Computed values

Q: What does PBE+U give for monoclinic Gd2CuO4 (gadolinium copper oxide) [P21/c]?
A: The E_f is -3.01 eV atom⁻¹.

Task: estimate the WC result for In3GaBi4 [P-43m] (on the lattice of In3GaSb4).
Answer: calculated band gap 0.00 eV

Task: estimate the LDA result for Cs2ZrF4Br2 [P4/mmm].
Answer: total DOS at the Fermi energy 0.417 states/eV per atom

Task: estimate the revPBE result for tetragonal barium metatitanate [P4mm].
Answer: V/N 13.9 Å³/atom
When it is measured, the volume is 12.81 Å³/atom (298 K, diffraction).